La2SnSe4 (I212121)
functional: r2SCAN+rVV10
volume per atom: 26.8 Å3/atom

LiV2ReO9 (P2)
functional: r²SCAN
volume per atom: 14.4 Å3/atom

LaYAc$_{2}$Sb$_{2}$ (P$\bar{4}$m2)
functional: r²SCAN
volume per atom: 35.1 Å3/atom

spinel ZnSc$_{2}$S$_{4}$
functional: HSE06
volume per atom: 20.7 Å3/atom

Li2Mg2Te3 (R-3m)
functional: r2SCAN+rVV10
volume per atom: 28.6 Å3/atom

cubic Lu₃TlN (Pm3̄m, cubic)
functional: r²SCAN
volume per atom: 20.2 Å3/atom

ThSe2 (Amm2)
functional: rev-vdW-DF2
volume per atom: 25.3 Å3/atom
observed: ThSe2 (Pnma): volume = 25.41 Å³/atom (diffraction)

HgAs2 (P63/mmc)
functional: HSE06+D3
volume per atom: 25.2 Å3/atom

LaY (R$\bar{3}$m)
functional: PBEsol
volume per atom: 32.6 Å3/atom

ZrCuSiAs-type LaZnAsO
functional: r²SCAN
volume per atom: 19.1 Å3/atom

Li3NiUO5 (Cm)
functional: r²SCAN
volume per atom: 10.1 Å3/atom

LiCa2PdH6 (P4/mmm)
functional: r²SCAN
volume per atom: 10.0 Å3/atom

CaCuGe (P6$_{3}$/mmc)
functional: r²SCAN
volume per atom: 20.6 Å3/atom
observed: CaCuGe (Pna21): volume = 19.46 Å³/atom (diffraction)

Ni$_{2}$InSbO$_{6}$ (R3)
functional: r2SCAN+U
volume per atom: 11.2 Å3/atom

Zr2GeAsTe2 (P-4m2)
functional: r2SCAN+rVV10
volume per atom: 23.7 Å3/atom

Pb$_{3}$O$_{2}$Br$_{2}$ (Pnma)
functional: r2SCAN+rVV10
volume per atom: 25.1 Å3/atom
observed: volume = 25.20 Å³/atom (diffraction)